C2H4N4 (Cc): theory against experiment

### Volume
| source | value | notes |
|---|---|---|
| r2SCAN+rVV10 | 9.32 Å³/atom | calculated |
| PET-MAD-S 1.6+D3(BJ) (machine-learned potential) | 9.608 Å³/atom | calculated |
| PBEsol+D3 | 9.058 Å³/atom | calculated |
| r²SCAN | 10.27 Å³/atom | calculated |
| rVV10 | 9.609 Å³/atom | calculated |
| r2SCAN+D3(BJ) | 9.29 Å³/atom | calculated |
| measured | 10.35 Å³/atom | 296 K, diffraction |